Computed values

rock-salt barium selenide, ε_[110] = -1.5%, uniaxial; DFT-PBEsol (remark: without LO-TO splitting); highest zone-center phonon: 112 cm⁻¹; vs observed: unstrained BaSe (Fm-3m): highest zone-centre phonon 100 cm⁻¹ (infrared reflection TO mode)
AgMo₃ (space group P4/mmm, No. 123); DFT-PBEsol (remark: without LO-TO splitting); highest zone-center phonon: 256 cm⁻¹